Formula & Symmetry & System & Theory & Remark & Result & experiment \\
\hline
Ti6Ga2C & Fm-3m, #225 & (111) face, 14.0 Å film & DFT-PBEsol & - & mean NN distance 2.234 Å; height difference between the highest and lowest nuclei in the film 11.81 Å; min. internuclear distance 2.033 Å & - \\
PtAu8 & I4/mmm & (001) surface, 8.1 Å film & EV93 & - & work function Φ 4.40 eV & - \\
K3OBr & P4/mbm, #127 & (100) face, 14.5 Å film & DFT-r2SCAN & - & E_surf 0.30 J/m² & - \\
cubic SRO & - & - & DFT-r2SCAN & - & elastic tensor component C44 76.37 GPa; highest spin moment of any atom 1.268 μ_B; ν_H 0.277; polycrystalline longitudinal elastic wave velocity v_l 6.944 km s⁻¹; polycrystalline shear wave velocity 3.860 km s⁻¹; Θ_D (elastic) 555.7 K & SrRuO3 (Pnma): ordered moment = 1.4 μB (for Ru, at a low temperature, by neutron diffraction, on a powder), Poisson's ratio = 0.343 (polycrystal, 97% dense, ultrasonic pulse-echo), longitudinal speed of sound = 6.312 km/s (polycrystal, 295 K, experimental column of Table IV), transverse speed of sound = 3.083 km/s (polycrystal, 295 K, experimental column of Table IV); SrRuO3 (orthorhombic distorted perovskite, Pnma): Debye temperature = 368 K (ceramic, calorimetric, thermal relaxation calorimetry) \\
beta-Al2TiO5 & Cmcm & Ca substituting for Ti, 1 in 6 & DFT-HSE06 & - & theoretical largest spacing between adjacent energy levels near the Fermi level 4.286 eV; theoretical gap between the highest occupied and lowest unoccupied levels 4.286 eV & - \\
Pt2Al3 & P-3m1 & As substituting for Pt, 1 in 18 & DFT-HSE06 & - & density of states within about 0.4 eV of the Fermi energy 0.192 states/eV per atom & - \\
Ru2CoCuAl2 & P4/mmm, #123 & (101) face, 8.3 Å film & HISS & doubtful: it includes the strain energy of another functional's geometry & E_surf 2.45 J/m² & - \\
BaMgIn3 & - & (100)-oriented film, about 7 Å thick, with Al for the outermost In & DFT-PBEsol & - & density of states within about 0.2 eV of the Fermi energy 0.730 states/eV per atom & - \\